At the LAK level, HfTi2MoSi4 (space group Pmm2, #25) (remark: doubtful: it includes the strain energy of another functional's geometry) shows a formation enthalpy of -0.31 eV/atom.

According to TPSS, TiO2 (space group P6_222, #180) (remark: doubtful) has an orientationally averaged effective hole mass (harmonic average) of 1.738 m_0. In the lab, TiO2 (anatase, I41/amd) shows a hole mass of 0.8 m_e.

At the DFT (PBEsol) level, Hf2ZrTiO8 (space group Pm, #6) (+1.5% biaxial strain in the (001) plane) shows a calculated minimum direct energy gap of 3.013 eV.

According to DFT (PBE), PdPtSbNa (space group P3m1, #156) has a DOS near E_F (about ±0.2 eV) of 0.539 states/eV per atom and a ⟨v_F⟩ of 5.012 10⁵ m/s.

According to r2SCAN meta-GGA, VW2N3 (space group R32, #155) (R32 order with 58% unlike pairs) (remark: doubtful: it includes the strain energy of another functional's geometry) has an energy relative to the R32 ordering with 67% unlike pairs of 7.666 meV per atom.

According to DFT (PBE), Cs2CuInBr6 (space group I4/mmm, #139) (-0.75% biaxial strain in the (110) plane) has an out-of-plane strain ε_⊥ for the (110) orientation of 0.553 %.

At the DFT (PBE) level, a sheet of Fe2AsI (+0.5% uniaxial strain in its plane, at right angles to a shortest lattice vector) shows an average nearest-neighbor distance ⟨d_NN⟩ of 2.513 Å, a geometric thickness (center to center of the outermost atoms) of 3.671 Å, a shortest I–neighbor distance in the first coordination shell of 2.755 Å, a maximum distance from I to its first-shell neighbors of 2.755 Å and a lateral strain ε_lat (in-plane) of -0.260 %.

According to MACE-MPA-0 (machine-learned potential), Mn2Ag3Ni3 (space group P-4m2, #115) (remark: without LO-TO splitting) has a highest-frequency Γ mode without LO–TO splitting of 227 cm-1.

According to vdW-DF-cx, HfN (space group P6_3mc, #186) (remark: doubtful) has a ⟨v_F⟩ of 4.124 10⁵ m/s.

At the DFT (PBEsol) level, HfVO4 (space group Pmn21) shows a maximum local spin moment of 1.038 μB.

At the PET-OMat-S (machine-learned potential) level, Ge3C (space group P-6m2, #187) shows a volume of 18.1 Å^3/atom.

According to DFT (PBE), monoclinic HfO2 (space group P21/c) (+0.75% biaxial strain in the (001) plane) has an electron effective mass m* of 1.29 m_0.

At the DFT (PBE) level, Fe3Co (space group Pm-3m) (remark: doubtful) shows a ⟨v_F⟩ of 2.256 10⁵ m/s.

At the PBE+D3(BJ) level, MoWS2Se2 (space group P-6m2, #187) shows an electron effective mass m* of 0.50 m_0.

At the SevenNet-0+D3(BJ) (machine-learned potential) level, wurtzite MgTe shows an elastic stiffness coefficient c44 of 8.00 GPa.

At the DFT (PBEsol) level, LuBiIn2O6 (space group P-3m1, #164) shows an electron effective mass m* of 0.40 m_0.

According to MACE-MPA-0 (machine-learned potential), W2Mn3Si (space group P63/mmc) (-3.6% uniaxial strain along [0001]) has a volume of 12.3 Å^3/atom.

At the PBE+SOC level, diamond-cubic Ge (space group Fd-3m) (remark: doubtful) shows a DOS near E_F (about ±0.2 eV) of 0.015 states/eV per atom.

According to HSE06@PBE, kalsilite (KAlSiO4) (space group P6_3, #173) (-2% biaxial strain in the (0001) plane) has a calculated bandgap energy of 6.48 eV.

According to rev-vdW-DF2, Mo2S3Te (space group P-3m1, #164) (P3m1 order with 5% unlike pairs) has an energy relative to the P3m1 ordering with 14% unlike pairs of 5.232 meV per atom.

According to PET-MAD-S 1.6 (machine-learned potential), AlTaO4 (space group I-4m2, #119) (-2% biaxial strain in the (001) plane) has a volume of 11.2 Å^3/atom. In the lab, unstrained AlTaO4 (C2/m) shows a volume of 11.73 Å³/atom (diffraction).

At the GW (G0W0 from PBE) level, GeSiO4 (space group Cmmm, #65) (-2.4% uniaxial strain along [100]) shows a calculated bandgap energy of 5.22 eV.

At the DFT (PBE) level, B2S2Te (space group I41md) (-3.6% uniaxial strain along [110], other dimensions held) shows a strain energy E_s of 10.37 meV per atom and a uniaxial tensile stress (negative in compression) of -5.582 GPa.

At the DFT (PBE) level, an atomically thin sheet of CdI2 shows an orientationally averaged effective hole mass (harmonic average) of 0.738 m_0.